Within PBEsol, cubic ScN (remark: without LO-TO splitting) is found to have a highest zone-center phonon of 304 cm⁻¹. Experimentally, ScN (Fm-3m) has a highest zone-centre phonon of 340.7 cm⁻¹ (film, spectroscopic ellipsometry).
GeBi3SbS7 (space group P3m1) was studied in rVV10 (remark: without LO-TO splitting), where its highest zone-center phonon equals 259 cm⁻¹.
Within PET-MAD-S 1.6 (machine-learned potential), tetragonal Ga2AlAs2Sb (space group I-4m2) (remark: without LO-TO splitting) is found to have a highest zone-center phonon of 361 cm⁻¹.
Within EAM (force field), tetragonal Co2NiFe (space group I4/mmm) (remark: without LO-TO splitting) is found to have a highest zone-center phonon of 312 cm⁻¹.